DFT results

r2SCAN+rVV10 run on Te3O7 (P-1) (remark: without LO-TO splitting) finished: highest optical phonon frequency at Γ = 822 cm-1
HSE06 with spin-orbit coupling run on MoPoTe (Pnma) finished: HSE06 direct–fundamental gap difference including SOC = 0.00 eV, HSE06 band gap reduction due to spin-orbit coupling = 0.21 eV
PBE run on ZrCd2Pb (P4/mmm) finished: ρ = 9.47 g/cm3, energy above the lowest-energy combination of other phases = 21 meV/atom, E_coh = 2.76 eV per atom, D(E_F) = 0.51 per eV per atom
HSE06 run on RbLiO (Pnma) finished: computed E_g^dir = 3.91 eV
r2SCAN+rVV10 run on PbYBiSe4 (P2/m) finished: ρ = 6.50 g/cm3, energy above the lowest-energy combination of other phases = 43 meV/atom, E_coh = 4.06 eV per atom
r2SCAN+rVV10, averaged at 300 K run on chromium thiobromide (P42/mmc) finished: mean hole effective mass m_h* = 0.86 mₑ
r2SCAN run on KP3S2 (P21/m) finished: computed band gap = 1.43 eV
r2SCAN+D4 run on antimony sulfochloride (Pm) finished: volume = 28.9 Å3/atom
PBEsol, Reuss's bound at 300 K run on Er2NiSn6 (Cmmm) finished: Reuss lower bound on the bulk modulus at room temperature from GGA-PBEsol = 69.3 GPa
r2SCAN run on sodium trifluorozincate (R3c) finished: d_h = 1.4 pC/N, minimum principal strain per unit electric field along the polar axis = -4.4 pC/N, maximum shear piezoelectric coefficient = 10.9 pC/N, k²_max (thickness-shear mode) = 4.3 %
r2SCAN+rVV10 run on dipotassium triselenide (Cmc21) finished: static relative permittivity ε_s entering the polaron model = 8.6
HSE06 run on anti-Ruddlesden–Popper Ca4As2O finished: computed E_g^dir = 2.21 eV, ρ = 3.41 g/cm3, energy above the lowest-energy combination of other phases = -49 meV/atom
r2SCAN run on half-Heusler LuNiSb (F-43m) finished: volume = 20.1 Å3/atom; vs experiment: volume = 20.04 Å³/atom (diffraction)
r2SCAN, of the electrons alone, at long wavelengths run on RbLiGeF6 (F-43m) finished: index of refraction = 1.407, birefringence Δn = 0.000
r2SCAN+rVV10 run on Tl2HfSe3 (P21/m) finished: computed band gap = 0.74 eV
r2SCAN run on ThAs (P63/mmc) finished: formation energy = -1.39 eV per atom
r2SCAN run on MgBCH (Pmn21) finished: formation energy = -0.23 eV per atom
rev-vdW-DF2 run on KCu2S2 (Imm2) finished: ρ = 3.14 g/cm3, D(E_F) = 0.339 per eV per atom
r2SCAN, averaged at 300 K run on GaBO2Te (C2) finished: mean hole effective mass m_h* = 0.40 mₑ
r2SCAN run on Y4MgGe3 (P-31m) finished: volume = 24.0 Å3/atom
r2SCAN run on Ba2PbWO6 (R-3) finished: formation energy = -2.55 eV per atom
r2SCAN+rVV10 run on RuRhSb2 (Pmn21) finished: formation energy = -0.40 eV per atom
HSE06 run on RbSCN (Ima2) finished: computed E_g^dir = 5.41 eV
r2SCAN run on Ti4MoB2 (Cmmm) finished: total magnetic moment per atom = 0.00 μB/atom